Calculated properties

formula & space group & system & theory & result & experimental value \\
\hline
SnGeO4 & Cmmm & In substituting for Sn, 1 in 4 & PBEsol & lattice constant a 6.486 Å; lattice constant b 6.622 Å; lattice constant c 3.057 Å; mean distance from the doped site to its 6 nearest neighbours 2.109 Å; change in volume per atom 1.527 % & - \\
Al$_{4}$SbAs$_{3}$ & P-43m & - & r2SCAN & lattice constant a 5.805 Å & - \\
ZnMgTe$_{2}$ & P3m1 & - & PBE & lattice constant a 4.473 Å; lattice constant c 7.385 Å; density 4.475 g/cm³; mean distance to the nearest neighbour 2.716 Å; shortest distance between two atoms 2.683 Å & - \\
HgCdTe$_{2}$ & P3m1 & substitutional gallium on the mercury site, substitution level 1/9 & r2SCAN & lattice constant a 4.651 Å; lattice constant c 7.560 Å; mean distance from the doped site to its 4 nearest neighbours 2.710 Å; change in volume per atom -0.117 % & - \\
KIn4 & I4/mmm & - & PBE & lattice constant a 4.942 Å; lattice constant c 12.95 Å; density 5.234 g/cm³; mean distance to the nearest neighbour 3.140 Å; shortest distance between two atoms 2.911 Å & - \\
CaPbTi2O6 & Pmm2 & - & PBEsol & lattice constant a 3.758 Å; lattice constant b 7.596 Å; density 5.773 g/cm³; mean distance to the nearest neighbour 1.964 Å; mean distance from Ti to its 5 nearest neighbours 1.911 Å & - \\
Se & P3121 & Br substituting for Se, 1 in 27 & PBE+D3(BJ) & lattice constant a 4.045 Å; lattice constant c 5.208 Å; mean distance from the doped site to its 2 nearest neighbours 2.694 Å; change in volume per atom 0.499 % & - \\
Co & - & (111)-oriented film, roughly 10 angstroms thick & PBEsol & lattice constant a 2.448 Å; mean distance to the nearest neighbour 2.413 Å; height between the outermost atoms 7.933 Å & - \\
GaTeCl & Pnnm & - & r²SCAN+D3(BJ) & lattice constant a 5.853 Å; lattice constant b 14.46 Å; lattice constant c 4.092 Å; density 4.464 g/cm³; mean distance to the nearest neighbour 2.334 Å; mean spacing of the layers 7.231 Å & a = 5.852, b = 14.466, c = 4.082 Å (diffraction, on the paper's own axes); GaTeCl (phase not stated): density 4.17 g/cm³ \\
GaIn$_{4}$P$_{5}$ & Cm & substitutional lead on the indium site (site 4 of 4), substitution level 1/12 & r2SCAN & lattice constant a 7.168 Å; lattice constant b 4.134 Å; lattice constant c 17.09 Å; mean distance from the doped site to its 4 nearest neighbours 2.691 Å; change in volume per atom 1.679 % & - \\
GdCl$_{3}$ & P6$_{3}$/m & - & PBE & lattice constant a 7.562 Å; lattice constant c 4.056 Å; density 4.358 g/cm³; mean distance to the nearest neighbour 2.814 Å; shortest distance between two atoms 2.814 Å & a = 7.363, c = 4.105 Å (Y(OH)3 type, 298 K), density 4.52 g/cm³ \\
NbSi$_{2}$ & P3$_{1}$12 & - & r2SCAN & lattice constant a 4.792 Å; lattice constant c 6.578 Å & - \\
AlBN$_{2}$ & Pm & - & r2SCAN & lattice constant a 3.135 Å; lattice constant b 2.785 Å; lattice constant c 4.482 Å & - \\
NbTaN$_{2}$ & Pmc2$_{1}$ & - & PBE & lattice constant a 3.204 Å; lattice constant b 5.725 Å; lattice constant c 5.678 Å; density 9.624 g/cm³; mean distance to the nearest neighbour 2.054 Å; shortest distance between two atoms 2.018 Å & - \\
2H-MoTe2 & P63/mmc & P substituting for Te, 1 in 16 & rev-vdW-DF2 & lattice constant a 3.525 Å; lattice constant c 13.82 Å; mean distance from the doped site to its 3 nearest neighbours 2.407 Å; change in volume per atom -2.254 % & - \\
B$_{2}$AlAsSb$_{2}$ & P3m1 & substitutional germanium on the arsenic site, substitution level 1/4 & PBEsol & lattice constant a 3.769 Å; lattice constant c 9.513 Å; mean distance from the doped site to its nearest neighbour 2.051 Å; change in volume per atom -0.170 % & - \\